Calculated properties

CuAl7 in Fm-3m; PBEsol; λe-ph 0.438; electronic mean free path ℓ at 300 K 12.81 nm
PdCu3 in Cmcm, on the lattice of PdZn3; r2SCAN; λe-ph 0.183; electronic mean free path ℓ at 300 K 20.77 nm
PtCoO2 in R-3m, +1.5% shear strain between [0001] and [11-20]; r2SCAN; λe-ph 0.065; electronic mean free path ℓ at 300 K 66.36 nm
Cu3In in Pm-3m, in the unit cell of Cu3Al; r2SCAN; λe-ph 0.225; electronic mean free path ℓ at 300 K 23.30 nm
Zr6PdIn in Pm-3; r2SCAN; λe-ph 0.739; electronic mean free path ℓ at 300 K 2.019 nm
Ti4Ru3Al in Pmmm; r2SCAN; λe-ph 0.238; electronic mean free path ℓ at 300 K 8.650 nm
MgHfRuCu in F-43m; r2SCAN; λe-ph 0.405; electronic mean free path ℓ at 300 K 6.095 nm
Ta2W2CN3 in Pmm2; r2SCAN; λe-ph 0.698; electronic mean free path ℓ at 300 K 5.360 nm
PdSn2 in Fm-3m; r2SCAN; λe-ph 0.450; electronic mean free path ℓ at 300 K 10.44 nm
HfZr2TiN2 in Pm; r2SCAN; λe-ph 0.432; electronic mean free path ℓ at 300 K 4.832 nm
Sc3S4 in I4/mmm, +1.6% equibiaxial strain in (100); PBEsol; λe-ph 0.267; electronic mean free path ℓ at 300 K 8.997 nm
Heusler MgNi2In in Fm-3m; r2SCAN (remark: doubtful: two programs disagree under PBEsol); λe-ph 0.254
Sr2PdSn3 in Cm; r2SCAN; λe-ph 0.312; electronic mean free path ℓ at 300 K 8.143 nm
Ir3Zn in Cmmm; r2SCAN; λe-ph 0.630; electronic mean free path ℓ at 300 K 4.235 nm
ZrTiWSi6 in P2; r2SCAN; λe-ph 0.262; electronic mean free path ℓ at 300 K 13.86 nm
Ta2AsP in Imm2; r2SCAN (remark: doubtful); λe-ph 0.044; electronic mean free path ℓ at 300 K 49.35 nm
orthorhombic OsB2; PBEsol; λe-ph 0.469; electronic mean free path ℓ at 300 K 6.665 nm [experiment: electron–phonon coupling constant 0.41 (orthorhombic, ceramic, by McMillan's formula, heat capacity and Tc)]
PdNiGe2 in Pmc21; PBEsol; λe-ph 0.260; electronic mean free path ℓ at 300 K 10.89 nm
WTi2C3 in Cm; r2SCAN (remark: doubtful); λe-ph 0.517; electronic mean free path ℓ at 300 K 2.584 nm
Ru2Ni in I4/mmm; r2SCAN (remark: doubtful); λe-ph 0.641
Zr6C5 in C2/m; r2SCAN; λe-ph 0.273; electronic mean free path ℓ at 300 K 11.10 nm
CaYCdAg in F-43m; r2SCAN; λe-ph 0.365; electronic mean free path ℓ at 300 K 6.733 nm
YCuAl in C2/m, in the unit cell of YCuZn; PBEsol; λe-ph 0.459; electronic mean free path ℓ at 300 K 4.530 nm
PdIn in P213; PBEsol; λe-ph 0.277; electronic mean free path ℓ at 300 K 12.58 nm
Ta2ZrN3 in Ima2, in the unit cell of Ta2NbN3; r2SCAN; λe-ph 0.306; electronic mean free path ℓ at 300 K 8.565 nm
CoCuAl2 in Fm-3m; r2SCAN; λe-ph 0.353; electronic mean free path ℓ at 300 K 10.81 nm
NbW in Cmmm, under an applied pressure of 5 GPa; r2SCAN; λe-ph 0.291; electronic mean free path ℓ at 300 K 15.49 nm
RuNi2Cu in P-6m2, uniaxial strain ε = -2.25% along [1-100]; PBEsol; λe-ph 0.279; electronic mean free path ℓ at 300 K 8.034 nm
TiCuAl6 in Fm-3m; r2SCAN; λe-ph 0.275; electronic mean free path ℓ at 300 K 14.59 nm
Sc3B4 in Immm; r2SCAN; λe-ph 0.419; electronic mean free path ℓ at 300 K 4.857 nm
LaYGaAl in Amm2; r2SCAN; λe-ph 0.400; electronic mean free path ℓ at 300 K 3.485 nm
Zr4N3 in Cmmm; r2SCAN; λe-ph 0.521; electronic mean free path ℓ at 300 K 5.154 nm